Simulation summary

| crystal | symmetry | system | method | remark | result | expt. |
|---|---|---|---|---|---|---|
| strontium diazide (Sr(N$_{3}$)$_{2}$) | Fddd | - | HSE06+D3 | - | formation enthalpy -0.18 eV per atom | formation enthalpy = 8.8 kJ/mol (298 K) |
| orthorhombic GeS2 | Fdd2 | - | HSE06 hybrid DFT | it relaxed far from the starting structure | calculated bandgap 3.57 eV | GeS2 (amorphous): optical gap = 3.2 eV (298 K, approximate) |
| rocksalt rubidium iodide | Fm$\bar{3}$m | geometry: r2SCAN-rVV10 | HSE06 hybrid DFT | on the structure from r²SCAN+rVV10 | electronic dielectric constant 2.68 | electronic permittivity = 2.59 (rocksalt, long-wavelength electronic) |
| B2 thallous bromide | - | - | RPBE | - | electronic dielectric constant 4.93 | electronic permittivity = 5.34 (cubic) |
| fcc aluminium | - | - | OFR2 | - | compression modulus 90 GPa | bulk modulus = 75 GPa (293 K) |
| C15 HfV2 | Fd-3m | - | MS2 | - | a-axis length 7.267 Å | a = 7.388 Å (polycrystal, powder X-ray diffraction) |
| Tl3CuNb2Se12 | P21/c | - | r2SCANh | - | a-axis length 9.806 Å; b 13.594 Å; cell parameter along the c axis 17.070 Å; β 118.29 degrees | - |
| fluorapatite (pentacalcium fluoride triphosphate) | - | - | PBE0 | - | a-axis length 9.411 Å; cell parameter along the c axis 6.866 Å | a = 9.37, c = 6.88 Å (apatite) |
| caesium antimony bromide (Cs$_{3}$Sb$_{2}$Br$_{9}$) | P$\bar{3}$m1 | - | PBE0 | - | calculated bandgap 3.21 eV | optical gap = 2.52 eV (powder, absorption edge) |
| gamma'-Bi$_{2}$MoO$_{6}$ | - | - | DFT-LDA | - | atomic volume 14.2 A^3/atom | Bi2MoO6 (Pca21): volume = 13.62 Å³/atom (diffraction) |
| CsLu$_{7}$Se$_{11}$ | Cmce | - | SCAN | - | atomic volume 28.2 A^3/atom | volume = 28.19 Å³/atom (293 K, diffraction) |
| tetragonal BiOI | P4/nmm | - | B3LYP | it relaxed far from the starting structure | calculated min. direct gap 2.92 eV | smallest direct gap = 1.94 eV (298 K, optical absorption) |